Calculated properties

crystal & space group & case & experimental value & theory & remark & result \\
\hline
Mo2S2SeTe & - & freestanding sheet, in-plane ε_xx = ε_yy = +2.4% & - & r2SCAN+rVV10 & doubtful & electron affinity χ 4.67 eV \\
C4H7BrINS2 & Cc & - & volume 14.56 Å³/atom (293 K, diffraction) & rVV10 & - & cell volume per atom 13.9 Å^3/atom \\
NaCrSe2 & P-3m1 & under an applied pressure of 1.5 GPa & NaCrSe2 (R-3m) at ambient pressure: saturation moment per atom 0.75 μB (single crystal, in a saturating field, 2 K, SQUID magnetometry) & optPBE-vdW & - & net spin moment 0.75 Bohr magnetons per atom \\
H-type La2Si2O7 & P-1 & +1.6% axial strain in the [010] direction & - & r2SCAN meta-GGA & without LO-TO splitting & highest optical phonon frequency at Γ 1027 cm^-1 \\
Mo2WPd3AlGe2 & Pm & - & - & r2SCAN+rVV10 & - & density of states within about 0.2 eV of the Fermi energy 0.713 states/eV per atom \\
BaTiSe3 & P4mm & - & - & HSE06 hybrid DFT & - & cell volume per atom 25.8 Å^3/atom \\
Li2RhGa & F-43m & - & - & r2SCAN meta-GGA & - & calculated band-gap energy 0.00 eV \\
Ta3Mo5 & Imm2 & +1% biaxial strain in the (100) plane & - & PET-OMat-S (machine-learned potential) & - & cell volume per atom 16.8 Å^3/atom \\
LaAu7O12 & Im-3 & - & - & MACE-MPA-0 (machine-learned potential) & without LO-TO splitting & highest optical phonon frequency at Γ 496 cm^-1 \\
SrZrIrAl & F-43m & - & - & WC & - & B_0 114 GPa \\
WV4 & I4/m & -1% (001) biaxial strain & - & DFT (PBEsol) & - & cell volume per atom 13.4 Å^3/atom \\
La2Pt2In & P4/mbm & - & - & r2SCAN meta-GGA & - & elastic stiffness c44 38.46 GPa; Poisson's ratio from the Hill-averaged bulk and shear moduli 0.343; longitudinal wave speed c_L in a polycrystal 3.514 km/s; v_t (polycrystal) 1.719 km/s; Θ_D (elastic) 197.1 K \\